LaCu4P3 (P4/nmm): calculated and measured properties

Volume
- calculated, r2SCAN: 15.37 Å³/atom
- experiment: 15.40 Å³/atom (90 K, diffraction)